Calculated properties

Q: What does EAM (force field) give for Al2Cu [C2/m] (-1% biaxial strain in the (001) plane)?
A: The atomic volume is 13 Å³/atom.
When unstrained Al2Cu (I4/mcm) is measured, the volume is 14.96 Å³/atom (diffraction).

Task: estimate the DFT-HSE06 result for GaAlP₂ [R3m, No. 160] (ordered R3m structure with 12% unlike-atom pairs) (remark: doubtful: it includes the strain energy of another functional's geometry).
Answer: ΔE relative to the R3m ordered structure (25% unlike pairs) -0.471 meV atom⁻¹

Q: What does DFT-PBE give for TaNb₂CO₂ [Cm, No. 8] (+0.5% uniaxial strain parallel to [010])?
A: The lattice parameter a is 7.852 Å, the b-axis length is 2.984 Å, the unit-cell edge length c is 5.939 Å, the mass per unit volume is 9.958 g/cc, the average nearest-neighbor distance is 2.235 Å and the shortest C–neighbor distance in the first coordination shell is 2.220 Å.

Q: What does DFT-r2SCAN give for HfTi₂W₃N₆ [P3m1, No. 156] (+1% (0001) biaxial strain)?
A: The lattice parameter a is 2.919 Å, the unit-cell edge length c is 16.87 Å, the mass per unit volume is 12.14 g/cc, the average nearest-neighbor distance is 2.183 Å, the shortest W–neighbor distance in the first coordination shell is 2.202 Å and the longest W–neighbour distance in the first coordination sphere is 2.217 Å.

Q: What does MS2 give for cesium cadmium triiodide [Pm3̄m, No. 221]?
A: The ΔE_f is -1.1 eV per atom.

Q: What does DFT-PBE give for Co₃NiCu₃Zn [P6̄m2, No. 187]?
A: The net spin moment is 0.6 μB per atom.

Task: estimate the SevenNet-l3i5 (machine-learned potential) result for TiCrO₃ [R32, No. 155] (+2% (0001) biaxial strain).
Answer: strain-induced change in total energy 6.364 meV atom⁻¹ and avg. in-plane stress (+ = tension) 4.723 GPa

Q: What does DFT-PBE give for MoSiC2 [R3m]?
A: The DOS within ~0.2 eV of E_F is 0.402 states/eV per atom and the average v_F is 3.040 10⁵ m/s.

Task: estimate the DFT-PBE result for wurtzite AlN [P63mc].
Answer: softest optical mode frequency at q = 0 (negative if unstable) 237.2 cm⁻¹ and ⟨ε_∞⟩ 4.543
When it is measured, the electronic permittivity is 4.6.

Q: What does HSE06@PBE give for HZO [Pc, No. 7] (+2.4% uniaxial strain parallel to [010])?
A: The calculated min. direct gap is 6.230 eV.

Task: estimate the DFT-PBEsol result for antifluorite potassium telluride (4 GPa).
Answer: calculated E_gap 2.5 eV

Q: What does DFT-PBEsol give for CoZnO2 [P3m1]?
A: The maximum local spin moment is 2.440 Bohr magnetons.

Q: What does DFT-PBE give for Nb3WSe8 [Imm2] (remark: doubtful: it includes the strain energy of another functional's geometry)?
A: The ΔE_f is -0.8 eV per atom.

Q: What does DFT-PBEsol give for rutile titanium dioxide (+0.5% (001) biaxial strain)?
A: The strain-induced change in total energy is 0.462 meV atom⁻¹ and the avg. in-plane stress (+ = tension) is 1.804 GPa.

Task: estimate the DFT-PBE result for tetramanganese nitride [P4̄3m, No. 215] (remark: doubtful: it includes the strain energy of another functional's geometry).
Answer: ΔE_f 0.3 eV per atom
As measured, Mn4N (ε, Pm-3m) has a formation enthalpy of -30.3 kcal/mol (298.15 K, combustion calorimetry).

Q: What does DFT-r2SCAN give for AuSn₂Sb₂ [C222, No. 21] (-1.5% uniaxial strain parallel to [100])?
A: The DOS within ~0.2 eV of E_F is 0.434 states/eV per atom.

Task: estimate the MACE-MPA-0 (machine-learned potential) result for ScTaPt₂Ga₂ [Pmc2₁, No. 26].
Answer: Hill shear modulus 56.98 GPa, Hill Young's modulus E_H 153.5 GPa, Voigt-Reuss-Hill Poisson ratio ν_VRH 0.347, v_L (polycrystal) 4.394 km s⁻¹, polycrystalline shear wave velocity 2.128 km s⁻¹ and θ_D from elastic constants 279.0 K

Q: What does DFT-PBEsol give for Cu2CdSn [P-6m2] (+1.2% biaxial strain in the (11-20) plane)?
A: The atomic volume is 18 Å³/atom.

Q: What does DFT-PBEsol give for Cu2ClF [P4/mmm]?
A: The atomic volume is 13 Å³/atom.

Q: What does DFT-PBE give for HfGeSi₂O₈ [Pmm2, No. 25] (lattice fixed to that of HfGeTi₂O₈)?
A: The calculated min. direct gap is 2.000 eV.

Q: What does DFT-PBEsol give for PbHf₃C₂Ge₂ [Cmm2, No. 35] (remark: doubtful: it includes the strain energy of another functional's geometry)?
A: The ΔE_f is 0.2 eV per atom.

Q: What does DFT-PBEsol give for AgScPt3O8 [R3m]?
A: The effective mass of electrons is 1.34 m_e.

Task: estimate the rigid-ion Morse (force field) result for SnGeO₄ [Cmmm, No. 65] (+0.8% uniaxial strain parallel to [100]).
Answer: atomic volume 11 Å³/atom

Q: What does DFT-PBE give for WCrO4 [P-421m]?
A: The calculated E_gap is 0.2 eV.

Task: estimate the PET-OMat-S (machine-learned potential) result for RuPt₃Ni₄Si₈ [Pm, No. 6].
Answer: softest optical mode frequency at q = 0 (negative if unstable) 74.26 cm⁻¹

Task: estimate the DFT-r2SCAN result for Ag₂CuAl [Cm, No. 8] (ordered Cm structure with 50% unlike-atom pairs) (remark: doubtful).
Answer: ΔE relative to the Cm ordered structure (100% unlike pairs) 16.66 meV atom⁻¹

Task: estimate the GW (G₀W₀@PBE) result for HfNiSi [F-43m] (-2.25% biaxial strain in the (001) plane, other dimensions held).
Answer: calculated min. direct gap 1.879 eV

Task: estimate the DFT-HSE06 result for MgScSe₂I [I4̄m2, No. 119] ([001], [100] shear strain component = +1.5%).
Answer: calculated E_gap 2.7 eV

Task: estimate the SCC-DFTB (tight binding) result for silicon-XII (+1% strain along [0001], no Poisson relaxation).
Answer: softest optical mode frequency at q = 0 (negative if unstable) 133.7 cm⁻¹

Q: What does MACE-MPA-0 (machine-learned potential) give for hafnium germanate [P4̄m2, No. 115] (remark: doubtful: the cell is unstable against strain in DFT)?
A: The c11 is 271.6 GPa, the c12 is 268.9 GPa, the c13 is 64.06 GPa, the c33 is 162.6 GPa and the c44 is -293.3 GPa.

Task: estimate the DFT-PBEsol result for A15 Nb3Pt [Pm-3n] (-1% uniaxial strain along [110]).
Answer: atomic volume 17 Å³/atom
Experimentally, unstrained Nb3Pt (Pm-3n) has a volume of 16.96 Å³/atom (diffraction).

Q: What does DFT-PBE give for W₂TiMoSe₈ [Pmm2, No. 25]?
A: The DOS within ~0.4 eV of E_F is 0.294 states/eV per atom.